{"formula": "InAlO3", "sg": "C2/m", "case": "(1 0 0)-oriented surface, 12.6 Å thick layer", "xc": "PBEsol", "electron affinity [eV]": 4.15}
{"formula": "ordered Sc0.6In0.4N", "sg": "C2/m", "case": "(1 0 0)-oriented surface, 9.3 Å thick layer", "xc": "PET-OMat-S+D3(BJ) (machine-learned potential)", "surface energy [J/m2]": 3.13}
{"formula": "MgCdSn2O6", "sg": "R3", "case": "Bi substituting for Sn (site 1 of 2), 1 in 8", "xc": "RPBE", "net spin moment of the cell [μB]": 0.925, "largest spin moment on one atom [μB]": 0.134}
{"formula": "orthorhombic tridymite (silicon(IV) oxide)", "sg": "C222_1", "case": "(1 1 0)-oriented surface, 13.2 Å thick layer", "experiment": "bulk SiO2 (phase not stated): band gap 9.0 eV (indirect)", "xc": "HSE06@PBE", "calculated band gap [eV]": 3.47}
{"formula": "ScAl2In3N6", "sg": "C2/m", "xc": "vdW-DF2", "calculated smallest direct gap [eV]": 2.333}
{"formula": "ferroelectric LiNbO3", "sg": "R3c", "case": "(11-20) surface, 7.7 Å film", "xc": "PBE", "ionization potential [eV]": 7.15}
{"formula": "K5BaSrSb3", "sg": "I-4m2", "xc": "PBEsol", "volume [Å³/atom]": 41.8}
{"formula": "Th2Ga", "sg": "I4/mcm", "experiment": "volume 27.75 Å³/atom (diffraction)", "xc": "PBEsol", "volume [Å³/atom]": 26.5}
{"formula": "diantimony tritelluride", "case": "freestanding sheet", "xc": "LAK", "ionization potential [eV]": 5.01}
{"formula": "WZ indium monophosphide", "case": "(11-20)-oriented surface, 4.2 Å thick layer", "experiment": "InP (P63mc): band gap 1.42 eV (nanostructure, 300 K, photoluminescence)", "xc": "HSE06@PBE", "calculated band gap [eV]": 2.70}
{"formula": "Na3AsSe3", "sg": "P2_13", "case": "Si_As defect, 1 out of 4", "xc": "PET-OMat-S (machine-learned potential)", "substitution energy [eV]": 0.13}
{"formula": "CoCu3Al2", "sg": "R-3m", "xc": "PBEsol", "formation energy [eV/atom]": 0.21}
{"formula": "K2Sn2CTe", "sg": "P3m1", "case": "(11-20) surface, 5.7 Å film", "xc": "LDA", "calculated band gap [eV]": 0.00}
{"formula": "WMo2C3", "sg": "P-6m2", "case": "(11-20) surface, 5.8 Å film", "xc": "PBE", "density of states within about 0.2 eV of the Fermi level [states/eV per atom]": 0.547}
{"formula": "sodium metabismuthate", "sg": "R-3c", "xc": "PBEsol", "bulk modulus [GPa]": 104}
{"formula": "wurtzite gallium(III) antimonide", "case": "(11-20)-oriented surface, 6.5 Å thick layer", "xc": "PBEsol", "surface energy [J/m2]": 0.51}
{"formula": "calcium pernitride", "sg": "I4/mmm", "case": "B_N defect, 1 out of 16", "xc": "MACE-MPA-0 (machine-learned potential)", "substitution energy [eV]": 0.26}
{"formula": "TaW", "sg": "Cmmm", "case": "(0 1 0)-oriented surface, 9.2 Å thick layer", "xc": "PET-OMAD-S (machine-learned potential)", "surface energy [J/m2]": 2.96}
{"formula": "Al2GaSe2S", "sg": "Cm", "xc": "PBE+D3(BJ)", "formation energy [eV/atom]": -0.69}
{"formula": "BaNiS2", "sg": "P4/nmm", "case": "(1 0 0)-oriented surface, 8.7 Å thick layer", "xc": "PET-OMat-S (machine-learned potential)", "surface energy [J/m2]": 0.57}
{"formula": "rock-salt lead monotelluride", "case": "(1 1 0)-oriented surface, 9.1 Å thick layer", "experiment": "PbTe (Fm-3m): electron affinity 4.6 eV (photoemission)", "xc": "revPBE", "electron affinity [eV]": 3.76}
{"formula": "Pt5HgP", "sg": "P4/mmm", "case": "Ir_Pt defect (12-fold site), 1 out of 20", "xc": "MACE-MPA-0 (machine-learned potential)", "substitution energy [eV]": 1.15}
{"formula": "NbWSSe3", "sg": "P3m1", "case": "neutral S interstitial, 24-atom cell, from the pure elements", "xc": "PET-OMAD-S (machine-learned potential)", "remark": "doubtful: it includes the strain energy of another functional's geometry", "formation energy [eV]": 2.24}
{"formula": "ZnO", "sg": "F-43m", "case": "neutral O interstitial, 32-atom cell", "xc": "PBEsol", "largest shift of a host atom [Å]": 0.706}
{"formula": "barium zinc oxysulfide", "sg": "Cmcm", "case": "(1 0 0)-oriented surface, 3.9 Å thick layer", "xc": "HSEsol", "calculated smallest direct gap [eV]": 3.783}
{"formula": "ordered Sc0.5In0.5N", "sg": "P4/mmm", "case": "(1 1 0)-oriented surface, 4.6 Å thick layer", "xc": "r²SCAN+D3(BJ)-ATM", "surface energy [J/m2]": 1.26}
{"formula": "ordered Mg0.25Zn0.25Cd0.5F2", "sg": "Immm", "xc": "PET-MAD-S 1.6+D3(BJ) (machine-learned potential)", "highest zone-centre vibration of the computed cell [cm⁻¹]": 509.1, "energy of mixing from MgCdF4 and ZnCdF4 in the Cmmm structure [meV/atom]": 0.808}
{"formula": "Ge7Si3", "sg": "Cm", "case": "Sb substituting for Ge (site 1 of 7), 1 in 21", "xc": "PBEsol", "lattice constant a [Å]": 6.920, "lattice constant b [Å]": 3.995, "lattice constant c [Å]": 16.39, "mean distance from the doped site to its 4 nearest neighbours [Å]": 2.628, "change in volume per atom [%]": 1.869}
{"formula": "SnCdTe2", "sg": "R-3m", "xc": "PBEsol", "formation energy [eV/atom]": -0.27}
{"formula": "HfNbC2", "sg": "P4/mmm", "case": "(110) surface, 4.6 Å film", "xc": "SevenNet-0 (machine-learned potential)", "surface energy [J/m2]": 1.49}
{"formula": "hafnium(IV) silicate", "sg": "Cmmm", "case": "(0 1 0)-oriented surface, 9.8 Å thick layer", "xc": "PBE", "calculated smallest direct gap [eV]": 1.231}
{"formula": "ordered Zr0.5Ti0.5O2", "case": "(001)-oriented film, ~8 Å slab cut parallel to {001} of the tetragonal parent structure, with S occupying the outermost O sites", "xc": "PBEsol", "ionization potential [eV]": 6.84}